SOGGA11 gives D022 VPt₃ (+0.75% uniaxial strain parallel to [110]) a total magnetic moment per atom of 0.0 Bohr magnetons per atom. In the lab, unstrained VPt3 (I4/mmm) shows a saturation moment per atom of 0.025 μB (4.2 K, high-field magnetization to 150 kOe).

LDA gives Ti₂CoAl (F4̄3m) a total magnetic moment per atom of 0.5 Bohr magnetons per atom.

LDA predicts that MnWF6 (R-3) has a total magnetic moment per atom of 0.4 Bohr magnetons per atom.

WC gives BaRhCoSb2 (I-4m2) a total magnetic moment per atom of 0.3 Bohr magnetons per atom.

vdW-DF-cx predicts that TiVO₃ (R3c) (remark: not the ground state) has a total magnetic moment per atom of 0.5 Bohr magnetons per atom.

PBEsol gives InFeB₂O₆ (R3̄) (-1% uniaxial strain parallel to [112̄0]) (remark: not the ground state) a total magnetic moment per atom of 0.5 Bohr magnetons per atom.

PBEsol predicts that ScPt₂Ni (Cmmm) has a total magnetic moment per atom of 0.1 Bohr magnetons per atom.

rVV10 gives CrGaV₂O₈ (C2/m) a total magnetic moment per atom of 0.2 Bohr magnetons per atom.

mTASK predicts that CdCuVO₄ (Cm) has a total magnetic moment per atom of 0.2 Bohr magnetons per atom.

OFR2 predicts that MnRu2Sn (Fm-3m) (remark: not the ground state) has a total magnetic moment per atom of 0.8 Bohr magnetons per atom.

PBEsol+SOC predicts that Fe₂IrAl₃ (P4/mmm) has a total magnetic moment per atom of 0.2 Bohr magnetons per atom.

r2SCAN predicts that TaTiCo₄Al₄ (Cmmm) has a total magnetic moment per atom of 0.6 Bohr magnetons per atom.

PBEsol+SOC predicts that diiron silicide (Fe₂Si) (P3̄m1) (+1% biaxial (0001) strain at constant perpendicular cell length) has a total magnetic moment per atom of 0.7 Bohr magnetons per atom.

optB86b-vdW predicts that MnIn (P6/mmm) (+2% uniaxial strain along [11-20]) has a total magnetic moment per atom of 1.6 Bohr magnetons per atom.

SOGGA11 predicts that Sc₃FeO (Pm3̄m) ((111) in-plane biaxial strain of -1.5%) has a total magnetic moment per atom of 0.2 Bohr magnetons per atom.

HSE06 predicts that AgMn₂TlTe₄ (I4̄2m) has a total magnetic moment per atom of 0.0 Bohr magnetons per atom.